tetragonal CdHgTe2 in I-42d / r2SCAN+rVV10 shifted to the HSE06 gap / computed blueshift of the absorption onset from the bandgap 0.04 eV / absorption threshold for vertical transitions at α = 10 μm⁻¹ 2.08 eV / direct optical absorption coefficient α at λ = 589 nm 10 per μm / ideal PCE at 0.5 μm absorber thickness (direct transitions only) 23.8 %
cubic Rh4LaSr in F-43m / r²SCAN / Sr 4d contribution to N(EF) in states per eV per Sr atom 0.15 / La 5d contribution to N(EF) in states per eV per La atom 0.25 / La 4f contribution to N(EF) in states per eV per La atom 0.045 / Rh 4d contribution to N(EF) in states per eV per Rh atom 0.91
RbZrP2Se7 in C2 / r2SCAN+rVV10 / occupied Se 4p band centre relative to EF -3.67 eV
vacancy-ordered double perovskite Rb2TeBr6 / r2SCAN+rVV10 / computed smallest valence-to-conduction band separation at the same k-point 2.33 eV / computed SOC-corrected band gap 1.93 eV; vs lab value: optical gap = 2.07 eV (powder, UV-visible absorption edge)
monoclinic Sb2S3 in C2/m / r2SCAN+rVV10 / modulus of rigidity (G) 10.7 GPa / E 27.5 GPa / Poisson's ratio 0.28 / volumetric mass density 4.41 g/cc / K 16.1 GPa / universal elastic anisotropy index 5.6; vs lab value: Sb2S3 (Pnma): bulk modulus = 26.9 GPa (pressure-volume equation of state); Sb2S3 (stibnite, Pnma): density = 4.63 g/cm³ (specific gravity of mineral)
orthorhombic BiLa6S4 in Cmcm / r2SCAN+rVV10 / electric field gradient Vzz at Bi -25.4 ×10²¹ V/m² / (Vxx − Vyy)/Vzz at the Bi site 0.16 / absolute value of the nuclear quadrupole coupling constant of bismuth 259 MHz / highest-frequency Bi NQR line 43.1 MHz
trigonal CuIr2Rh2 in P-3m1 / r²SCAN / Fermi-level density of states g(EF) in the presence of SOC 1.38 per eV per atom / atomization energy per atom with SOC 5.39 eV/atom
triclinic C12H12ClCuN4O4S4 in P-1 / r2SCAN+rVV10 / E_f 0.05 eV/atom
triclinic IrCe6Br10 in P-1 / r2SCAN+U / number of 5d electrons per cerium atom in filled states 1.8 / VBM-referenced center of mass of the occupied Ce 5d partial DOS -3.29 eV / number of 4f electrons per cerium atom in filled states 1.2 / VBM-referenced center of mass of the occupied Ce 4f partial DOS -1.45 eV / number of 5d electrons per iridium atom in filled states 7.7 / VBM-referenced center of mass of the occupied Ir 5d partial DOS -3.04 eV
Hf3Zr3GeSb2 in P-62m / r²SCAN / E_f -0.75 eV/atom
cubic In7Sc in Fm-3m / r²SCAN / spectral reflectance R(λ) at 450 nm 79 % / spectral reflectance R(λ) at 550 nm 78 % / spectral reflectance R(λ) at 633 nm 80 % / spectral reflectance R(λ) at 650 nm 80 %
La2Pd2Si in C2/c / r²SCAN / atomic volume 22.2 Å^3/atom